Computed values

Mn2O3 (Ibca) by r²SCAN -> max. atomic moment 3.29 μB, saturation magnetic polarisation J$_s$ 0.00 T, FM stabilisation energy against the most favourable competing order -2.2 meV per magnetic atom; vs measured: Mn2O3 (Pbca): ordered moment = 3.5 μB (for Mn, 2 K, neutron powder diffraction)